Simulation summary

Q: What does DFT-PBEsol give for Al1 Ni2 Zr1 (space group Fm-3m, #225) (remark: without LO-TO splitting)?
A: The highest optical phonon frequency at Γ is 289 cm-1.

Task: estimate the DFT-PBEsol result for stishovite (SiO₂) (space group P4₂/mnm, #136) (remark: without LO-TO splitting).
Answer: highest optical phonon frequency at Γ 926 cm-1
In experiments on SiO2 (P42/mnm), the highest zone-centre phonon is 966.2 cm⁻¹ (Raman).

Task: estimate the DFT-PBEsol result for 2H-LiNbS₂ (P = 3 GPa) (remark: without LO-TO splitting).
Answer: highest optical phonon frequency at Γ 489 cm-1

Task: estimate the MACE-MPA-0 (machine-learned potential) result for Al2 Mo1 (space group P6/mmm, #191) (remark: without LO-TO splitting).
Answer: highest optical phonon frequency at Γ 376 cm-1

Q: What does DFT-PBEsol give for β-PbO₂ (P = 6 GPa) (remark: without LO-TO splitting)?
A: The highest optical phonon frequency at Γ is 664 cm-1.
As measured, PbO2 (P42/mnm) at ambient pressure has a highest zone-centre phonon of 653 cm⁻¹ (Raman).

Task: estimate the DFT-PBEsol result for NaYSe2 (space group R-3m) (remark: without LO-TO splitting).
Answer: highest optical phonon frequency at Γ 218 cm-1

Task: estimate the DFT-PBEsol result for rhombohedral KO₃Nb (remark: without LO-TO splitting).
Answer: highest optical phonon frequency at Γ 566 cm-1
As measured, it has a highest zone-centre phonon of 600 cm⁻¹ (A1(TO) frequency).

Task: estimate the DFT-PBEsol result for L12 AuCu₃ (space group Pm-3m, #221) (remark: without LO-TO splitting).
Answer: highest optical phonon frequency at Γ 227 cm-1

Q: What does DFT-PBEsol give for Ag1 In1 (space group P-3m1, #164) (remark: without LO-TO splitting)?
A: The highest optical phonon frequency at Γ is 161 cm-1.

Q: What does DFT-PBEsol give for Al2 N1 P1 (space group R3m, #160) (remark: without LO-TO splitting)?
A: The highest optical phonon frequency at Γ is 699 cm-1.

Task: estimate the DFT-PBEsol result for ordered Hf₀.₂₅Zr₀.₇₅N (space group I4/mmm, #139) (remark: without LO-TO splitting).
Answer: highest optical phonon frequency at Γ 511 cm-1

Q: What does DFT-r2SCAN give for Ga (space group Cmce) (remark: without LO-TO splitting)?
A: The highest optical phonon frequency at Γ is 240 cm-1.
Experiment gives it a highest zone-centre phonon of 246 cm⁻¹ (Raman scattering).

Q: What does DFT (LDA) give for LiPdGa2 (space group Fm-3m) (on the lattice of LiPdAl2) (remark: without LO-TO splitting)?
A: The highest optical phonon frequency at Γ is 371 cm-1.

Q: What does DFT-PBEsol give for anatase TiO2 (space group I41/amd) (remark: without LO-TO splitting)?
A: The highest optical phonon frequency at Γ is 622 cm-1.
In the lab, TiO2 (I41/amd) shows a highest zone-centre phonon of 639 cm⁻¹ (anatase, powder, Raman).

Task: estimate the DFT (LDA) result for wurtzite HgS (space group P6₃mc, #186) (remark: without LO-TO splitting).
Answer: highest optical phonon frequency at Γ 295 cm-1
Measurements on HgS (P3121) find a highest zone-centre phonon of 342 cm⁻¹ (Raman and infrared spectroscopy).

Q: What does DFT-PBEsol give for zinc-blende InP (P = 4 GPa) (remark: without LO-TO splitting)?
A: The highest optical phonon frequency at Γ is 317 cm-1.
Experimentally, InP (F-43m) has a highest zone-centre phonon of 304 cm⁻¹ (at room temperature, by Raman scattering, on a single crystal).

Q: What does DFT-PBE give for rock-salt YAs (remark: without LO-TO splitting)?
A: The highest optical phonon frequency at Γ is 177 cm-1.

Task: estimate the DFT (LDA) result for C3 Hf2 Ti1 (space group P-3m1, #164) (remark: without LO-TO splitting).
Answer: highest optical phonon frequency at Γ 696 cm-1

Q: What does PET-OMAD-S (machine-learned potential) give for Au1 Pd1 Sb1 Si1 (space group P3m1, #156) (remark: without LO-TO splitting)?
A: The highest optical phonon frequency at Γ is 217 cm-1.

Task: estimate the DFT (LDA) result for B2 MgPd (remark: without LO-TO splitting).
Answer: highest optical phonon frequency at Γ 257 cm-1

Q: What does DFT-PBEsol give for cubic BN (+3% biaxial strain parallel to (001)) (remark: without LO-TO splitting)?
A: The highest optical phonon frequency at Γ is 1007 cm-1.
As measured, unstrained BN (zinc blende, F-43m) has a highest zone-centre phonon of 1055 cm⁻¹ (UV Raman).

Task: estimate the DFT-PBEsol result for rhombohedral LaAlO₃ (space group R-3c, #167) (P = 4 GPa) (remark: without LO-TO splitting).
Answer: highest optical phonon frequency at Γ 777 cm-1

Task: estimate the PET-OMat-S (machine-learned potential) result for InPd (space group P-6m2) (on the lattice of LiPd) (remark: without LO-TO splitting).
Answer: highest optical phonon frequency at Γ 310 cm-1

Q: What does DFT-PBEsol give for Ga2 V1 (space group P6/mmm, #191) (remark: without LO-TO splitting)?
A: The highest optical phonon frequency at Γ is 233 cm-1.

Q: What does DFT-r2SCAN give for C1 Hf1 O1 Zr1 (space group P4/mmm, #123) (remark: without LO-TO splitting)?
A: The highest optical phonon frequency at Γ is 537 cm-1.

Task: estimate the DFT-PBEsol result for Al4 As3 N1 (space group I-42m, #121) (remark: without LO-TO splitting).
Answer: highest optical phonon frequency at Γ 573 cm-1

Task: estimate the DFT-PBEsol result for SiSn (space group P63mc) (+2.25% biaxial strain in the (0001) plane) (remark: without LO-TO splitting).
Answer: highest optical phonon frequency at Γ 330 cm-1

Q: What does DFT-PBEsol give for Ta1 W3 (space group Cmmm, #65) (remark: without LO-TO splitting)?
A: The highest optical phonon frequency at Γ is 212 cm-1.

Q: What does PET-OMAD-S (machine-learned potential) give for L12 ZrAl3 (space group Pm-3m) (remark: without LO-TO splitting)?
A: The highest optical phonon frequency at Γ is 313 cm-1.

Task: estimate the DFT-PBEsol result for β′-TiNi₂Al (remark: without LO-TO splitting).
Answer: highest optical phonon frequency at Γ 328 cm-1

Task: estimate the DFT-PBE result for ordered Mg₀.₅Zn₀.₅Se (space group R-3m, #166) (remark: without LO-TO splitting).
Answer: highest optical phonon frequency at Γ 259 cm-1

Task: estimate the DFT-PBEsol result for ordered In₀.₅Ga₀.₂₅Al₀.₂₅As (space group P-42m, #111) (remark: without LO-TO splitting).
Answer: highest optical phonon frequency at Γ 335 cm-1